First-principles data

marcasite-type ruthenium diphosphide [Pnnm, No. 58], biaxially strained by +3% in the (100) plane, cell otherwise fixed by HSE06@PBE → computed smallest direct gap 1.649 eV
hexagonal magnesium monosulfide [P6_3mc, No. 186] by LDA → computed smallest direct gap 3.343 eV
orthorhombic Mg7SiN6 [Ibam, No. 72], biaxial ε_∥ = -1.6%, (001) plane by PBE → computed smallest direct gap 1.819 eV
Ti2Sn3O10 [Cmmm], +3% shear strain between [001] and [010] by HSE06+D3(BJ) → computed smallest direct gap 3.311 eV
tetragonal TiAl2PbO6 [P4/mmm, No. 123], P = 10 GPa by PBE → computed smallest direct gap 1.004 eV
tetragonal GaSc4Y2N7 [I4mm, No. 107], lattice fixed to that of Y2Sc4InN7 by PBEsol → computed smallest direct gap 0.178 eV
trigonal AlGaAsSb [P3m1, No. 156], P = 2 GPa by r²SCAN (remark: doubtful: the gap is so narrow that the bands may be crossed or inverted) → computed smallest direct gap 0.034 eV
tetragonal ordered Hf0.75Ti0.25O2 [I-42m, No. 121] by HSE06+D3(BJ)-ATM → computed smallest direct gap 5.250 eV
tetragonal tungsten(VI) sulfide [P-42_1m, No. 113], P = 1 GPa by PBE+D3(BJ) → computed smallest direct gap 0.796 eV
Ruddlesden-Popper distrontium stannate [I4/mmm, No. 139], biaxial ε_∥ = -1%, (001) plane by PBEsol → computed smallest direct gap 3.281 eV; vs experiment: unstrained Sr2SnO4 (Cmce): optical gap = 4.6 eV (roughly, at an unstated temperature, by optical absorption)
LiCuS [P63/mmc] by GW (G₀W₀@PBE) → computed smallest direct gap 1.299 eV
MgCd2ZnS4 [P3m1] by r²SCAN → computed smallest direct gap 2.210 eV
C [Fd-3m], -3% uniaxial strain along [001] by non-SCC DFTB (tight binding) → computed smallest direct gap 7.025 eV; vs experiment: unstrained C (diamond, Fd-3m): smallest direct gap = 7.3 eV (Γ25'v to Γ15c)
orthorhombic bismuth orthophosphate [Cmcm, No. 63], P = 6 GPa by PBEsol → computed smallest direct gap 4.187 eV
trigonal In2Ge2O5 [P-3m1, No. 164], lattice fixed to that of Lu2Ge2O5 by rev-vdW-DF2 → computed smallest direct gap 0.430 eV
Ge3Si5 [P3m1], -1.5% biaxial strain in the (0001) plane by LDA → computed smallest direct gap 0.765 eV
MgCdZn2O4 [P3m1], -1% uniaxial strain along [11-20] by HSE06@PBE → computed smallest direct gap 1.915 eV
trigonal ordered In0.25Ga0.75S [P3m1, No. 156], uniaxial [1-100] strain of -3% by HSE06@PBE → computed smallest direct gap 2.250 eV
zinc-blende ZnS [F-43m], +3% biaxial strain in the (001) plane, other dimensions held by PBE → computed smallest direct gap 1.717 eV; vs experiment: unstrained ZnS (β, F-43m): band gap = 3.6 eV (0 K)
tetragonal MgBa2Cl4I2 [I4/mmm, No. 139], P = 0.5 GPa by HSE06@PBE → computed smallest direct gap 4.671 eV
open-framework elemental silicon (Si24), uniaxial [010] strain of -2.4% by HSE06@PBE → computed smallest direct gap 1.011 eV; vs experiment: unstrained Si (Cmcm): smallest direct gap = 1.39 eV (powder, optical absorption edge)
BaCl2 [Pnma] by GLLB-SC → computed smallest direct gap 8.656 eV
monoclinic GaHgS2Cl [P2/m, No. 10], lattice fixed to that of CdGaS2Cl by optB88-vdW → computed smallest direct gap 0.503 eV
trigonal PtSn2S4Se2 [P3m1, No. 156], P = 1 GPa by HSE06 → computed smallest direct gap 1.791 eV